Computed values

## TiMoN$_2$ in P3m1, No. 156
LDA results
density of states N(E) averaged over approximately E$_F$ ± 0.4 eV: 0.521 states/eV per atom
largest single-site spin moment (m$_{max}$): 0.000 μB

## zirconium mononitride in Fm$\bar{3}$m, No. 225, at 10 GPa
PBEsol results
mean atomic volume: 11 Å³ per atom
experiment: ZrN (Fm-3m) at ambient pressure: volume = 11.99 Å³/atom (diffraction)

## ordered In$_{0.125}$Ga$_{0.875}$Se$_{0.875}$S$_{0.125}$ in P3m1, No. 156, +2% uniaxial strain along [11-20], other dimensions held
PBE+D3(BJ) results
average nearest-neighbour interatomic distance: 2.481 angstrom
shortest Se–neighbor distance in the first coordination shell: 2.488 angstrom
distance from Se to its farthest first-shell neighbor: 2.504 angstrom

## Ge$_2$SbScSe$_5$, freestanding sheet, +1% biaxial strain in its plane
WC results
remark: doubtful
electron affinity: 4.5 eV

## CuAu-ordered GaP$_{0.5}$As$_{0.5}$, -1% biaxial strain in the (001) plane
HSE06@PBE results
theoretical bandgap: 1.7 eV
experiment: unstrained GaP0.5As0.5 (alloy, F-43m): band gap = 2.0 eV (300 K)

## germanium monosulfide in R3m, No. 160
LDA results
mean atomic volume: 19 Å³ per atom
experiment: GeS (Pnma): volume = 20.54 Å³/atom (diffraction)

## CoSb$_6$Te$_2$ in P$\bar{6}$2m, No. 189
LDA results
formation energy per atom: 0.1 eV atom⁻¹

## NbWGe$_2$ in Pmmm, No. 47, at 3 GPa
r2SCAN results
mean atomic volume: 16 Å³ per atom